Sn2GeZnO4, sheet
functional: HSE06@PBE
calculated E_g^dir: 3.377 eV

BaY2MnO5 [Immm], +1.6% uniaxial strain along [100]
functional: PET-OMat-S (machine-learned potential)
elastic strain energy: 1.936 meV per atom
tension-positive uniaxial stress: 2.550 GPa

Ta2AsP [Imm2]
functional: DFT (PBE)
length of lattice vector a: 3.379 angstrom
lattice constant b: 3.420 angstrom
c lattice constant: 11.60 angstrom
density: 11.59 g/cc
⟨d_NN⟩: 2.560 angstrom
distance from arsenic to the closest atom in its first coordination shell: 2.612 angstrom

GaSe [P6_3/mmc]
functional: MS2
density of electronic states g(E) within roughly 0.2 eV on either side of the Fermi level: 0.295 states/eV per atom

PtAg6CuAl8 [Pmmm]
functional: EAM (force field)
remark: doubtful: it relaxed to a cell whose proportions differ from the given one's by over 8%
Hill-averaged shear modulus G_H: 32.89 GPa
Young's modulus (Voigt–Reuss–Hill average): 88.85 GPa

AsGaS2Te [Imm2]
functional: r2SCAN meta-GGA
mean atomic volume: 28 Å^3/atom

TiSi [Pm-3m], at 1.5 GPa
functional: DFT (PBEsol)
mean atomic volume: 14 Å^3/atom

ordered Hf0.25Zr0.75O2 [Cmmm], at 2 GPa
functional: DFT (PBEsol)
conduction-band effective mass: 0.78 m_0

Heusler TiCo2Mn
functional: DFT (PBE)
mean atomic volume: 12 Å^3/atom

ScGaN2 [C2], on the lattice of ScInN2
functional: r2SCAN+D3(BJ)
calculated electronic band gap: 1.6 eV

Cr3Mn3Ag4O12 [F222]
functional: PBE+U
mean atomic volume: 12 Å^3/atom

Si2GeO6 [C222]
functional: DFT (PBEsol)
calculated electronic band gap: 4.6 eV

HT-clinoenstatite MgSiO3
functional: DFT (PBE)
mean atomic volume: 11 Å^3/atom
measured: MgSiO3 (Pbca): volume = 10.42 Å³/atom (diffraction)

willemite-II Si3N4 [I-43d], -2.4% biaxial strain in the (111) plane
functional: PBE0@PBE
calculated electronic band gap: 6.2 eV
measured: unstrained Si3N4 (amorphous): band gap = 5.0 eV (stoichiometric)

TiSiC2 [R3m], +1.6% uniaxial strain along [0001]
functional: r2SCAN+D3(BJ)-ATM
remark: without LO-TO splitting
highest optical phonon frequency at Γ: 756 cm⁻¹

W3MoSe7Te [P3m1], +2% uniaxial strain along [1-100]
functional: r2SCAN meta-GGA
calculated E_g^dir: 0.934 eV

CoAuCu2Sn4 [P3m1], -3% uniaxial strain along [11-20]
functional: DFT (PBE)
mean atomic volume: 19 Å^3/atom

RuCo2NiSi8 [Pmmm]
functional: DFT-LDA
density of electronic states g(E) within roughly 0.4 eV on either side of the Fermi level: 0.353 states/eV per atom

La2TiFeO6 [P4/mmm]
functional: DFT (PBEsol)
enthalpy of formation: -3.0 eV atom⁻¹

V2RuFe [P4/mmm], -0.8% biaxial strain in the (100) plane
functional: RPBE
magnetic moment: 0.3 μB per atom

ReIrCu2N6 [R-3], at 4 GPa
functional: DFT-LDA
mean atomic volume: 10 Å^3/atom

ZrTi2Zn2Sn2 [Fmmm], -3% biaxial strain in the (010) plane, other dimensions held
functional: DFT (PBE)
⟨d_NN⟩: 2.688 angstrom
distance from titanium to the closest atom in its first coordination shell: 2.714 angstrom
maximum distance from Ti to its first-shell neighbors: 2.815 angstrom

CaCeFe2O6 [R32], at 4 GPa
functional: DFT (PBEsol)
volume change: -2.231 %

AuTlTe2 [I-4m2], -0.75% biaxial strain in the (001) plane
functional: DFT (PBEsol)
minimum optical phonon frequency ω_min at the Γ point (imaginary modes negative): 40.62 cm⁻¹

ZrN [P6_3/mmc]
functional: DFT (PBEsol)
density of electronic states g(E) within roughly 0.2 eV on either side of the Fermi level: 0.263 states/eV per atom
Hill-averaged shear modulus G_H: 156.4 GPa
Young's modulus (Voigt–Reuss–Hill average): 392.1 GPa
elastic constant C11: 503.3 GPa
elastic constant C12: 148.0 GPa
elastic constant C13: 134.3 GPa
measured: ZrN (cubic rocksalt, Fm-3m): shear modulus = 157 GPa; ZrN (fcc, Fm-3m): Young's modulus = 510 GPa

Al6Sb5As [Pm], +3% uniaxial strain along [100]
functional: HSE06@PBE
calculated E_g^dir: 1.221 eV

ScSn2BiO6 [Imm2]
functional: DFT (PBE)
orientationally averaged effective hole mass (harmonic average): 0.922 m_0

ordered MoS0.5Se1.5, sheet
functional: DFT (PBE)
⟨d_NN⟩: 2.477 angstrom
thickness excluding van der Waals radii: 3.395 angstrom
length of lattice vector a: 3.285 angstrom
lattice constant b: 5.686 angstrom
average Mo-site bond length (6 nearest neighbors): 2.510 angstrom

SrCa [P4/mmm]
functional: r2SCAN meta-GGA
mean atomic volume: 50 Å^3/atom

HfCu [Pm-3m]
functional: DFT (PBEsol)
length of lattice vector a: 3.200 angstrom
density: 12.26 g/cc
⟨d_NN⟩: 2.771 angstrom

wurtzite AlSb
functional: DFT (PBEsol)
density: 4.211 g/cc
⟨d_NN⟩: 2.668 angstrom
length of lattice vector a: 4.349 angstrom
c lattice constant: 7.160 angstrom
average Sb-site bond length (4 nearest neighbors): 2.671 angstrom
measured: AlSb (cubic, F-43m): density = 4.26 g/cm³ (298 K)

Cs4SeS4 [P-43m], +1.5% biaxial strain in the (111) plane
functional: DFT (PBEsol)
minimum optical phonon frequency ω_min at the Γ point (imaginary modes negative): 25.88 cm⁻¹
average electronic part of the relative permittivity: 4.343
isotropically averaged refractive index n(λ → ∞): 2.084